Simulation summary

## AuFeF6 [P-1]
LDA+U results
maximum spin magnetic moment on a single atom: 4.146 Bohr magnetons

## (110)-oriented SrMoF6 surface [I4/m, no. 87], thickness t = 4.3 Å
r²SCAN results
maximum spin magnetic moment on a single atom: 1.717 Bohr magnetons

## Ba3AlN3 [P63/m], neutral Al vacancy, 42-atom cell
r²SCAN results
remark: doubtful
maximum spin magnetic moment on a single atom: 0.808 Bohr magnetons

## FeAl [Pm-3m, no. 221]
r²SCAN results
maximum spin magnetic moment on a single atom: 0.867 Bohr magnetons
experimental value: ordered moment 0 μB (for Fe)

## NaCrSe2 [P-3m1, no. 164]
r²SCAN+rVV10 results
maximum spin magnetic moment on a single atom: 3.070 Bohr magnetons
experimental value: NaCrSe2 (R-3m): ordered moment 2.3 μB (for Cr, neutron diffraction)

## LaMnF5 [C2/c]
LDA results
remark: not the ground state
maximum spin magnetic moment on a single atom: 4.867 Bohr magnetons

## MgCo2BiO6 [R3], neutral Co-on-Mg antisite, 40-atom cell
r²SCAN results
maximum spin magnetic moment on a single atom: 2.713 Bohr magnetons

## Sr2ZrMnO6 [Fm-3m, no. 225]
PBEsol+U results
remark: not the ground state
maximum spin magnetic moment on a single atom: 3.007 Bohr magnetons

## Cs2FeNiC6N6 [Fm-3m, no. 225]
r²SCAN+rVV10 results
maximum spin magnetic moment on a single atom: 1.707 Bohr magnetons

## Fr2MgH4 [I4/mmm, no. 139], neutral hydrogen self-interstitial, supercell of 35 atoms
PBEsol+SOC results
remark: doubtful: differences from other cells or methods may come from unequal k-meshes, smearings or other settings
maximum spin magnetic moment on a single atom: 0.251 Bohr magnetons

## LiFeTi2O6 [R3, no. 146]
OFR2 results
remark: not the ground state
maximum spin magnetic moment on a single atom: 3.961 Bohr magnetons

## Be2BO3F [R-3c, no. 167], boron-site tin, 1/6 substitution
r²SCAN results
remark: doubtful: two programs disagree under PBEsol
maximum spin magnetic moment on a single atom: 0.136 Bohr magnetons

## Sr3Cr2O8 [C2], (100) surface, 4.3 Å film
GGA-PBEsol results
maximum spin magnetic moment on a single atom: 0.737 Bohr magnetons

## (001)-oriented trirutile Cr2TeO6 surface, thickness t = 13.7 Å
HSE03 results
maximum spin magnetic moment on a single atom: 2.608 Bohr magnetons

## VSCl [C2/m, no. 12], isolated sheet, 2 ML
HSE06+D3(BJ) results
maximum spin magnetic moment on a single atom: 1.895 Bohr magnetons

## TlMnAsI6 [P312], (11-20) surface, 7.3 Å film
HSE results
maximum spin magnetic moment on a single atom: 4.465 Bohr magnetons

## (11-20)-oriented CoO surface [P63mc, no. 186], thickness t = 8.6 Å
GGA-PBEsol results
remark: not the ground state
maximum spin magnetic moment on a single atom: 1.661 Bohr magnetons

## ScAsO3 [R3m, no. 160], arsenic-site germanium, 1/7 substitution
GGA-PBEsol results
remark: doubtful: two programs disagree under PBEsol
maximum spin magnetic moment on a single atom: 0.328 Bohr magnetons

## Rb2AgCrCl6 [R-3], Se substituting for Cl, 1 in 18
r²SCAN+rVV10 results
maximum spin magnetic moment on a single atom: 2.855 Bohr magnetons

## (11-20)-oriented KCrO2 surface [P63/mmc, no. 194], thickness t = 4.6 Å
HSEsol results
remark: not the ground state
maximum spin magnetic moment on a single atom: 2.659 Bohr magnetons

## RbLiTe [P4/nmm], Ba substituting for Rb, 1 in 16
MS1 results
maximum spin magnetic moment on a single atom: 0.070 Bohr magnetons

## (001)-oriented FeVO4-IV surface, thickness t = 9.5 Å
TASK results
remark: not the ground state
maximum spin magnetic moment on a single atom: 4.163 Bohr magnetons

## Ba2AlTaO6 [Fm-3m, no. 225], tantalum-site iridium, 1/4 substitution
r²SCAN results
remark: doubtful: differences from other cells or methods may come from unequal k-meshes, smearings or other settings
maximum spin magnetic moment on a single atom: 0.893 Bohr magnetons

## CsRbSnI6 [F-43m, no. 216], tin-site iron, 1/4 substitution
TPSSh results
maximum spin magnetic moment on a single atom: 3.543 Bohr magnetons

## V2AgO6 [P-1], (110) surface, 9.9 Å film
HSE results
maximum spin magnetic moment on a single atom: 0.542 Bohr magnetons

## W2MoVTe8 [P3m1, no. 156]
rVV10 results
remark: doubtful: the moment doesn't fit the electron count, so bands are partly filled on this k-mesh
maximum spin magnetic moment on a single atom: 1.024 Bohr magnetons

## InSbGeTe4, Ni substituting for In in a sheet, 1 in 4
r²SCAN results
maximum spin magnetic moment on a single atom: 0.753 Bohr magnetons

## Mg2Y3CrS8 [R-3m]
GGA-PBEsol results
maximum spin magnetic moment on a single atom: 2.805 Bohr magnetons

## GdVO4 [I41/amd]
PBEsol+SOC results
remark: doubtful
maximum spin magnetic moment on a single atom: 6.742 Bohr magnetons
max. abs. orbital moment on a single atom: 0.013 Bohr magnetons

## As2Se3 [C2/m, no. 12], arsenic-site rhenium (6-fold site), 1/12 substitution
r²SCAN+rVV10 results
remark: doubtful
maximum spin magnetic moment on a single atom: 1.275 Bohr magnetons

## PtSn2V2Se10 [Cm, no. 8], isolated sheet, 1-layer
HSE results
remark: not the ground state
maximum spin magnetic moment on a single atom: 1.839 Bohr magnetons

## NaCdVO4 [Cmcm, no. 63], oxygen-site phosphorus (2-fold site), 1/16 substitution
r²SCAN results
remark: doubtful: the result may have an error that comes from the set-up or the analysis
maximum spin magnetic moment on a single atom: 0.456 Bohr magnetons